Simulation summary

1. ordered Mg0.5Zn0.5Se (space group Cm), nitrogen atom occupying a selenium lattice site (site 3 of 4), N doping level: 12.5%: DFT (PBEsol) lattice constant a 14.76 Å, lattice constant b 3.990 Å, lattice constant c 6.870 Å, mean distance from the doped site to its 4 nearest neighbours 1.991 Å, change in volume per atom -8.225 %
2. Ta2Nb2AsP3 (space group C2), hafnium atom occupying a niobium lattice site (site 1 of 2), Hf doping level: 12.5%: DFT (PBE) lattice constant a 4.781 Å, lattice constant b 11.54 Å, lattice constant c 4.782 Å, mean distance from the doped site to its 6 nearest neighbours 2.610 Å, change in volume per atom 0.812 %
3. stibiocolumbite (SbNbO4), tin atom occupying an antimony lattice site, Sn doping level: 25%: DFT (PBEsol) computed widest gap near the Fermi level 1.375 eV, computed gap between filled and empty levels 0.126 eV; vs experiment: undoped SbNbO4 (Pna21): band gap 3.12 eV (powder)
4. RbLuSe2 (space group R-3m), (11-20) surface, 4.2 Å film: HSE06@PBE ionization energy 5.65 eV
5. ordered In0.75Ga0.25Sb (space group P-43m): r2SCAN meta-GGA volume 33.5 Å³/atom
6. BeCdHgSe3 (space group P3m1), (11-20) slab, film 4.1 angstroms in thickness: DFT-LDA (remark: doubtful: it includes the strain energy of another functional's geometry) surface energy 0.37 J/m2
7. Nb3Te4 (space group P63/m): r2SCAN meta-GGA lattice constant a 10.80 Å, lattice constant c 3.665 Å; vs experiment: a = 10.671, c = 3.647 Å (X-ray powder diffraction)
8. In5GaTe3Se3 (space group Cm), sheet, 1 layer: r2SCAN meta-GGA ionization energy 5.84 eV
9. Zr2Ti3MoN6 (space group Cm): r2SCAN meta-GGA formation energy -1.64 eV/atom
10. alpha-quartz SiO2 (space group P3221), (0001) slab, film 11.0 angstroms in thickness: PET-OMat-S (machine-learned potential) surface energy 2.23 J/m2; vs experiment: SiO2 (quartz, P3121): mean surface energy 0.78 J/m² (powder)
11. ordered AlSe0.875S0.125 (space group Cm), neutral selenium vacancy (site 3 of 7), 32-atom supercell: HSE06 hybrid DFT computed widest gap near the Fermi level 1.177 eV, computed gap between filled and empty levels 1.177 eV
12. Fe2CoPt2Mn2Ni (space group C2/m): MACE-MPA-0 (machine-learned potential) shear modulus (Hill average) 82.72 GPa, Young's modulus (Hill average) 214.0 GPa, highest zone-centre vibration of the computed cell 263.5 cm⁻¹, energy of mixing from Fe2CoPt2Ni3 and Fe2CoPt2Mn3 in the C2/m structure -2.985 meV/atom
13. zinc-blende CdTe (space group F-43m), V substituting for Cd, 1 in 16: HSE06 hybrid DFT (remark: doubtful) net spin moment of the cell 3 μB
14. Sr4Al2TaNbO12 (space group I4/mmm): DFT (PBEsol) (remark: doubtful) mean electron effective mass 0.40 m_e
15. trigonal Se (space group P3221), I substituting for Se, 1 in 27: PBE+D3(BJ) computed gap between filled and empty levels 0.000 eV
16. ordered Hf0.75Ti0.25C (space group R-3m), (11-20) slab, film 8.0 angstroms in thickness: DFT (PBE) computed band gap 0.00 eV
17. ordered Fe2As0.5P0.5 (space group P4mm), zinc atom occupying an arsenic lattice site, Zn doping level: 25%: DFT (PBE) (remark: not the ground state) density of states within about 0.4 eV of the Fermi level 0.962 states/eV per atom, spin polarisation near the Fermi level -59.12 %, net spin moment of the cell 26.25 μB, largest spin moment on one atom 2.166 μB
18. V2MoO8 (space group P2): HSE06 hybrid DFT computed band gap 2.04 eV
19. CaSb2, (010) film, about 9 Å thick, with Mg for the outermost Ca: DFT (PBE) mean distance to the nearest neighbour 2.967 Å, height between the outermost atoms 6.718 Å, distance from a replaced site to the nearest atom of the rest of the film 2.921 Å
20. D019 MoCo3, (0001) slab, film 4.1 angstroms in thickness: DFT (PBE) net magnetic moment 0.55 μB/atom
21. Li2TaNbO6 (space group R3), Zr substituting for Nb, 1 in 4: DFT (PBE) computed widest gap near the Fermi level 3.451 eV, computed gap between filled and empty levels 0.000 eV
22. Rh3Pt (space group Pm-3m): PET-OMat-S (machine-learned potential) energy of mixing from Pt and Rh in the Fm-3m structure -21.02 meV/atom
23. SnGeSi8C10 (space group Pm): GFN1-xTB (tight binding) hole mass (harmonic mean over directions) 1.041 m_e, shear modulus (Hill average) 125.2 GPa, Young's modulus (Hill average) 309.9 GPa, highest zone-centre vibration of the computed cell 816.7 cm⁻¹, energy of mixing from SnSi4C5 and GeSi4C5 in the R3m structure -6.333 meV/atom
24. ε-HfH2 (space group I4/mmm), neutral N interstitial, 24-atom cell, H-rich: PET-OMat-S (machine-learned potential) formation energy -0.78 eV